Simulation summary

Task: estimate the PBEsol result for KLaHf$_2$O$_6$ (potassium lanthanum hafnium oxide) (space group P4/mmm) (at 1.5 GPa).
Answer: atomic volume 13.5 Å^3/atom

Task: estimate the PBE+D3(BJ) result for InAl3N4 (space group Cm) (+1% uniaxial strain along [001]).
Answer: atomic volume 11.8 Å^3/atom

Q: What does PET-MAD-S 1.6 (machine-learned potential) give for D023 zirconium trialuminide (space group I4/mmm) (+3% biaxial strain in the (001) plane)?
A: The atomic volume is 18.0 Å^3/atom.
As measured, unstrained ZrAl3 (I4/mmm) has a volume of 17.28 Å³/atom (diffraction).

Task: estimate the PET-OMat-S (machine-learned potential) result for ordered SnS$_{0.4}$Se$_{0.2}$Te$_{0.4}$ (space group I4mm) (at 6 GPa).
Answer: atomic volume 26.0 Å^3/atom

Task: estimate the PET-OMat-S (machine-learned potential) result for Ir$_3$VO$_8$ (iridium vanadium oxide) (space group Cmmm).
Answer: atomic volume 10.9 Å^3/atom

Q: What does PET-OMat-S (machine-learned potential) give for WCr$_2$B$_3$ (tungsten chromium boride) (space group Amm2)?
A: The atomic volume is 9.2 Å^3/atom.

Task: estimate the PBE result for Sr2TiSnO6 (space group P4/mmm).
Answer: atomic volume 13.0 Å^3/atom

Q: What does PBEsol give for the Ir-Fe compound IrFe (space group R$\bar{3}$m)?
A: The atomic volume is 12.8 Å^3/atom.

Q: What does PBE give for the Zr-Sn compound Zr$_3$Sn (space group Fm$\bar{3}$m) (+3% uniaxial strain along [111])?
A: The atomic volume is 22.6 Å^3/atom.
Measurements on unstrained Zr3Sn (Pm-3n) find a volume of 22.31 Å³/atom (diffraction).

Task: estimate the PBE result for HfWC$_2$ (hafnium tungsten carbide) (space group P4/mmm).
Answer: atomic volume 11.3 Å^3/atom

Task: estimate the LDA result for ordered ZrBr$_{2.5}$Cl$_{1.5}$ (space group P1) (+2.4% biaxial strain in the (010) plane).
Answer: atomic volume 29.4 Å^3/atom

Q: What does PBEsol give for BaSrZr2O6 (space group Imm2)?
A: The atomic volume is 14.2 Å^3/atom.

Task: estimate the vdW-DF-C09 result for Zn2SSe (space group Cm).
Answer: atomic volume 21.4 Å^3/atom

Task: estimate the SevenNet-l3i5 (machine-learned potential) result for SrCaRu2O6 (space group I-42m) (+3% uniaxial strain along [100]).
Answer: atomic volume 12.3 Å^3/atom

Q: What does PBEsol give for Pb$_4$SnS$_5$ (lead tin sulfide) (space group I4/mmm)?
A: The atomic volume is 25.2 Å^3/atom.

Task: estimate the SevenNet-0 (machine-learned potential) result for TaMoN$_2$ (tantalum molybdenum nitride) (space group R$\bar{3}$m) (remark: doubtful: it relaxed to a cell whose proportions differ from the given one's by over 8%).
Answer: atomic volume 10.2 Å^3/atom